According to LDA, TiSnN2H2 in P4mm has an atomic volume of 10.2 Å3/atom.

According to GGA-PBEsol, LaSO in Cmce (under biaxial strain of -1.2% in the (010) plane) has an atomic volume of 18.6 Å3/atom. In the lab, unstrained LaSO (Cmce) shows a volume of 19.43 Å³/atom (diffraction).

At the GGA-PBEsol level, BaBiCuSe3 in Cmcm shows an atomic volume of 25.8 Å3/atom.

At the HSE level, Cd2LaPt in Cmcm shows an atomic volume of 23.5 Å3/atom.